How well do first-principles methods describe β-quartz BeF2?

Volume
- calculated, PET-OMat-S (machine-learned potential): 12.61 Å³/atom
- calculated, r²SCAN: 12.14 Å³/atom
- calculated, SevenNet-l3i5+D3(BJ) (machine-learned potential): 12.3 Å³/atom
- calculated, LDA: 11.96 Å³/atom
- calculated, CHGNet 0.3.0 (machine-learned potential): 12.46 Å³/atom
- calculated, GGA-PBEsol: 12.29 Å³/atom
- calculated, SevenNet-0 (machine-learned potential): 12.46 Å³/atom
- calculated, PET-MAD-S 1.6 (machine-learned potential): 12.12 Å³/atom
- expt.: 12.43 Å³/atom (diffraction)

Lattice constant a
- calculated, GGA-PBE: 4.922 Å
- calculated, GGA-PBEsol: 4.884 Å
- calculated, r²SCAN: 4.864 Å
- expt.: 4.9 Å (diffraction)

Lattice constant c
- calculated, GGA-PBE: 5.393 Å
- calculated, r²SCAN: 5.335 Å
- calculated, GGA-PBEsol: 5.351 Å
- expt.: 5.38 Å (diffraction)